DFT results

Compound & Symmetry & lab value & Functional & Result \\
\hline
orthorhombic CrCoF2Cl2 & Cmmm & - & DFT (PBE) & D_calc 3.878 g/cm³; average nearest-neighbor distance 2.133 angstrom; a-axis length 6.640 angstrom; unit-cell parameter b 8.031 angstrom; lattice constant c 3.530 angstrom; average nearest-neighbor distance at the 2-coordinate Cr site 1.964 angstrom \\
orthorhombic CaGe & Cmcm & a = 4.57, b = 10.832, c = 3.998 Å (single crystal, 200 K, single-crystal X-ray diffraction, on the paper's own axes) & DFT (PBEsol) & D_calc 3.893 g/cm³; average nearest-neighbor distance 2.823 angstrom; a-axis length 4.493 angstrom; unit-cell parameter b 10.76 angstrom; lattice constant c 3.979 angstrom; average nearest-neighbor distance at the 2-coordinate Ge site 2.573 angstrom \\